First-principles data

| Crystal | Space group | Case | Method | Cell volume per atom [Å^3/atom] | lab value |
|---|---|---|---|---|---|
| tetragonal As4 Cd1 Sn2 Zn1 | No. 82 | - | r²SCAN+rVV10 | 26.4 | - |
| monoclinic C8 Hf4 Mg1 Nb6 Pb4 | No. 10 | - | r2SCAN meta-GGA | 15.8 | - |
| LiTaW3Se2S6 | P63/mmc | - | r2SCAN meta-GGA | 18.8 | - |
| orthorhombic Ni24 Os1 Ru3 Zn4 | No. 38 | - | r2SCAN meta-GGA | 11.2 | - |
| rossite (CaV2O6·4H2O) | - | - | r2SCAN meta-GGA | 9.9 | volume 10.13 Å³/atom (298 K, diffraction) |
| monoclinic In1 O8 Rb1 W2 | No. 13 | - | r²SCAN+rVV10 | 13.8 | In1 O8 Rb1 W2 (P-3m1): volume 18.70 Å³/atom (diffraction) |
| orthorhombic Be1 Mg9 | No. 59 | - | r2SCAN meta-GGA | 20.9 | - |
| CdGaSbTe | R3m | - | r²SCAN+rVV10 | 31.3 | - |
| tetragonal Cu2 Te4 W1 | No. 111 | - | r²SCAN+rVV10 | 28.3 | - |
| tetragonal Au1 In3 Na1 Pb1 | No. 129 | - | r2SCAN meta-GGA | 26.5 | - |
| orthorhombic Bi4 Cs1 Hf12 Rh1 Zn3 | No. 38 | - | r²SCAN+rVV10 | 24.2 | - |
| monoclinic Hf2 O8 Sn1 Ti1 | No. 3 | - | r²SCAN+rVV10 | 11.5 | - |
| Co2O3 | Pbcn | - | r²SCAN+U | 8.2 | - |
| orthorhombic As2 Ni1 Rb2 | No. 63 | - | r2SCAN meta-GGA | 29.0 | - |
| BeAl2C2 | P1 | - | DFT (PBEsol) | 10.0 | - |
| LiNb4O8 | P-1 | - | r2SCAN meta-GGA | 11.1 | - |
| monoclinic La47 Mg1 N1 Ni15 | No. 8 | spin-paired calculation | r2SCAN meta-GGA | 30.1 | - |
| orthorhombic Au2 Cu1 Hg2 | No. 65 | - | r2SCAN meta-GGA | 18.6 | - |
| trigonal Al4 Ba3 O22 Sb2 Si4 | No. 147 | - | r2SCAN meta-GGA | 14.9 | - |
| Ti3Mo2Au3C4 | P63/mmc | - | r2SCAN meta-GGA | 12.6 | - |
| CaCu2SnSe4 | I-4 | - | r2SCAN meta-GGA | 25.9 | - |
| monoclinic Au1 Lu3 O36 Ta12 | No. 6 | - | r²SCANh | 12.3 | - |
| tetragonal Lu1 O4 Pa1 | No. 131 | - | HSE06 hybrid DFT | 12.5 | - |
| tetragonal Cu2 O11 Te2 W4 | No. 139 | - | r2SCAN meta-GGA | 16.0 | - |
| monoclinic Ca4 Ge1 Hf1 O8 | No. 11 | - | r2SCAN meta-GGA | 13.0 | - |
| trigonal Hf1 S1 Se3 Zr1 | No. 156 | - | HSE06 hybrid DFT | 27.6 | - |
| trigonal Cu2 S1 | No. 163 | - | r2SCAN meta-GGA | 14.9 | Cu2 S1 (P43212): volume 15.02 Å³/atom (diffraction) |
| LiCuO2 | Cmcm | - | r2SCAN meta-GGA | 9.4 | - |
| monoclinic Na1 P4 Si3 Sn1 | No. 12 | - | r²SCAN+rVV10 | 22.2 | - |
| monoclinic As2 Hf3 Sb1 Si3 | No. 12 | - | r2SCAN meta-GGA | 18.4 | - |
| CaLaMgTaO6 | Pc | - | r2SCAN meta-GGA | 12.3 | - |
| triclinic Ag1 Bi15 F32 O8 | No. 1 | - | r²SCAN+rVV10 | 13.7 | - |